Task: estimate the LDA result for Al (Fm-3m) (+1.12% shear strain between [001] and [110]).
Answer: electronic density of states near the Fermi level (within about 0.2 eV) 0.381 states/eV per atom, average v_F 14.91 10⁵ m/s, orientationally averaged unscreened plasma frequency 12.48 eV, ρ_0λ averaged over transport directions 5.071 10⁻¹⁶ Ω m², energy relative to the unstrained structure 0.360 meV atom⁻¹ and σ_shear 0.503 GPa
Experimentally, unstrained Al (Fm-3m) has a plasma energy of 15 eV and a product of resistivity and mean free path of 7.6 10⁻¹⁶ Ω m² (single crystal, by Fuchs' model, residual resistivity against thickness).

Task: estimate the HSE12s result for ZrTi2Se6 (R-3) (+1.5% biaxial strain in the (0001) plane).
Answer: computed band gap 0.58 eV

Q: What does GGA-PBEsol give for rhombohedral ordered CdIn1.5Al0.5O4 (R-3m)?
A: The formation energy per atom is -1.73 eV per atom.

Task: estimate the r²SCAN result for wurtzite-derived Zn3MoN4 (biaxially strained by -1% in the (001) plane).
Answer: lowest zone-center optical phonon frequency (negative if imaginary) 108.2 1/cm, mean electronic dielectric constant ε_∞ 7.060 and directionally averaged long-wavelength refractive index 2.657

Q: What does optB86b-vdW give for tetragonal NbNi4 (I4/m) (remark: doubtful: it includes the strain energy of another functional's geometry)?
A: The formation energy per atom is -0.23 eV per atom.

Task: estimate the MS0 result for tetragonal BaLiMg2 (P4/mmm).
Answer: electronic density of states near the Fermi level (within about 0.2 eV) 1.022 states/eV per atom and average v_F 3.884 10⁵ m/s

Q: What does HSE06 give for CsLi2SeCl (I4mm)?
A: The volume is 26.1 Å³/atom.

Q: What does GGA-PBEsol give for CsLiSe (P4/nmm)?
A: The computed band gap is 2.40 eV.

Task: estimate the HSE06 result for CaNiZn4 (P-6m2) (on the lattice of CaNiCu4).
Answer: electronic density of states near the Fermi level (within about 0.2 eV) 0.351 states/eV per atom

Q: What does PET-OMAD-S (machine-learned potential) give for AlB4P3As2 (R3m)?
A: The incompressibility is 123 GPa.

Q: What does PET-OMAD-S (machine-learned potential) give for tetragonal B2PAs (I-42d) (biaxially strained by +0.8% in the (100) plane)?
A: The energy relative to the unstrained structure is 1.576 meV atom⁻¹ and the mean in-plane stress (negative in compression) is 2.400 GPa.

Task: estimate the HSE12s+SOC result for tetragonal CaAu5Zn (I-4m2) (with the lattice vectors of SrAu5Zn).
Answer: computed band gap 0.00 eV

Q: What does PET-OMAD-S (machine-learned potential) give for hexagonal CoBi (P63/mmc)?
A: The arithmetic mean of the Voigt and Reuss shear moduli is 56.17 GPa, the Young's modulus (Voigt–Reuss–Hill average) is 144.8 GPa, the C11 is 171.9 GPa, the C12 is 86.88 GPa, the C13 is 84.12 GPa and the C33 is 177.5 GPa.

Task: estimate the r²SCAN result for CsSnSe3 (P-1).
Answer: total (electronic + ionic) dielectric constant 9.9

Q: What does SCAN give for orthorhombic Sn3HgSeTe3 (Amm2)?
A: The volume is 31.2 Å³/atom.

Q: What does r2SCAN+D3(BJ)-ATM give for orthorhombic Ga5BAs6 (Pmm2)?
A: The formation energy per atom is -0.32 eV per atom.

Task: estimate the LDA result for cubic LaNiBi (F-43m).
Answer: incompressibility 87 GPa

Q: What does GGA-PBEsol give for InGa5Sb6 (P3m1)?
A: The C44 is 22.01 GPa, the VRH Poisson's ratio is 0.264, the empirically predicted hardness H_V is 4.182 GPa, the longitudinal sound speed in the polycrystalline material is 3.929 km/s, the transverse acoustic velocity v_T in polycrystalline form is 2.225 km/s and the Debye temperature (elastic) is 238.3 K.

Task: estimate the HSE06 result for WC-type MoC (biaxially strained by +1% in the (0001) plane).
Answer: computed band gap 0.00 eV
As measured, unstrained MoC (phase not stated) has a band gap of 0 eV (a metal, no gap).

Q: What does SevenNet-0 (machine-learned potential) give for tetragonal CaCu2P4 (I4/mmm)?
A: The incompressibility is 68 GPa.

Q: What does PET-OMat-S (machine-learned potential) give for cubic CoGe2 (Fm-3m)?
A: The formation energy per atom is -0.14 eV per atom.

Q: What does DD-PBE0 give for orthorhombic ordered RbLiMg0.5Zn0.5Se2 (C222)?
A: The computed smallest valence-to-conduction band gap at the same k-point is 3.892 eV.

Q: What does GGA-PBEsol give for orthorhombic ordered Ga0.4Al0.6Sb0.6As0.4 (Imm2) (remark: without LO-TO splitting)?
A: The highest optical phonon frequency at Γ is 338 1/cm.

Task: estimate the r²SCAN result for trigonal BaLaNi2Sb2 (P-3m1) (remark: without LO-TO splitting).
Answer: highest optical phonon frequency at Γ 212 1/cm